At the r²SCAN level, cubic La4RhAl12 [Im-3m, #229] shows a first-neighbor distance r(Rh–Al) of 2.54 angstrom, a minimum Al–Al interatomic distance of 2.94 angstrom and a first-neighbor distance r(La–Al) of 3.15 angstrom.

According to r2SCAN+rVV10, monoclinic C14H12MnN6O6 [P21/c, #14] has a ⟨μ_spin(Mn)⟩ including induced moments of 5 μB.

At the r²SCAN level, tetragonal ScNiRhGe3 [I4/mmm, #139] shows a magnitude of CQ(Ni) of 13.8 MHz, a highest NQR transition frequency for Ni of 6.90 MHz, a Rh-site Vzz of 3.38 ×10²¹ V/m² and a Rh quadrupolar asymmetry parameter ηQ of 0.00.

At the r²SCAN level, Y2SiB3 [Fmmm] shows a minimum B–B interatomic distance of 1.82 angstrom, a first-neighbor distance r(Si–B) of 2.12 angstrom, a first-neighbor distance r(Y–B) of 2.70 angstrom and a first-neighbor distance r(Y–Si) of 2.83 angstrom.

At the r²SCAN level, Mn2AlB2 [P4/mbm] shows a maximum spin moment within an atomic sphere of 1.11 μB. In the lab, Mn2AlB2 (Cmmm) shows an ordered moment of 0.71 μB (for Mn, 1.6 K, neutron powder diffraction).

According to r2SCAN+rVV10, CsSnSeS2 [P-1] has an occupied Se 4p band center relative to the valence band maximum of -2.26 eV, a S 3p electron count per atom (filled states) of 4.8 and an occupied S 3p band center relative to the valence band maximum of -1.80 eV.

According to r²SCAN, tetragonal Ba2MgPtAu [P4/nmm, #129] has an ε2^inter(3 eV) of 5.7 and an ε2^inter(5 eV) of 4.5.

According to r2SCAN+U, trigonal FeCrIrO6 [P-31c, #163] has a Fe-site Vzz of -0.07 ×10²¹ V/m², a Fe quadrupolar asymmetry parameter ηQ of 0.00, a Cr-site Vzz of 0.79 ×10²¹ V/m², a Cr quadrupolar asymmetry parameter ηQ of 0.00, a magnitude of CQ(Cr) of 2.86 MHz and a highest NQR transition frequency for Cr of 1.43 MHz.

According to r²SCAN, V4CoPt5 [Pmmm] has a maximum spin moment within an atomic sphere of 1.93 μB.

According to r²SCAN, tetragonal YCuAs2 [P4/nmm, #129] has an Y 4d electron count per atom (filled states) of 2.1, a Cu 3d electron count per atom (filled states) of 9.7, a mean energy of the filled copper 3d states measured from the Fermi level of -3.02 eV, an As 4s electron count per atom (filled states) of 1.6, a mean energy of the filled arsenic 4s states measured from the Fermi level of -11.09 eV and an As 4p electron count per atom (filled states) of 3.7.

According to r²SCAN, monoclinic Ni6IrCu2 [C2/m, #12] has a Ni 3d electron count per atom (filled states) of 8.8, a mean energy of the filled nickel 3d states measured from the Fermi level of -1.99 eV, an Ir 5d electron count per atom (filled states) of 8.0, a mean energy of the filled iridium 5d states measured from the Fermi level of -3.96 eV, a Cu 3d electron count per atom (filled states) of 9.8 and a mean energy of the filled copper 3d states measured from the Fermi level of -2.92 eV.

According to r²SCAN, tetragonal NdMnSbO [P4/nmm, #129] has a Mn-site Vzz of 1.26 ×10²¹ V/m², a Mn quadrupolar asymmetry parameter ηQ of 0.00, a magnitude of CQ(Mn) of 10.0 MHz, a highest NQR transition frequency for Mn of 3.01 MHz, a Sb-site Vzz of -3.57 ×10²¹ V/m² and a Sb quadrupolar asymmetry parameter ηQ of 0.00.

At the r²SCAN level, monoclinic CoSb2 [P21/c] shows a reflectivity at 450 nm of 58 %, a reflectivity at 550 nm of 55 %, a reflectivity at 633 nm of 54 % and a reflectivity at 650 nm of 54 %.

According to r2SCAN+U, monoclinic Rb3VF6 [C2/m, #12] has a Rb 4p electron count per atom (filled states) of 6.0, an occupied Rb 4p band center relative to the valence band maximum of -10.46 eV, a V 3d electron count per atom (filled states) of 2.9, an occupied V 3d band center relative to the valence band maximum of -2.35 eV, a F 2p electron count per atom (filled states) of 5.7 and an occupied F 2p band center relative to the valence band maximum of -4.51 eV.

At the r²SCAN level, tetragonal La2Pd4GeSb3 [P-4m2, #115] shows a Sb 5p projected DOS at the Fermi level (states/eV per Sb atom) of 0.37.

According to r2SCAN+rVV10, tetragonal Ba4GaSb4 [P42/nmc, #137] has a Ba 5p electron count per atom (filled states) of 6.0, a mean energy of the filled barium 5p states measured from the Fermi level of -13.20 eV, a Ga 4s electron count per atom (filled states) of 1.2, a mean energy of the filled gallium 4s states measured from the Fermi level of -6.59 eV, a Ga 4p electron count per atom (filled states) of 2.2 and a Sb 5s electron count per atom (filled states) of 1.7.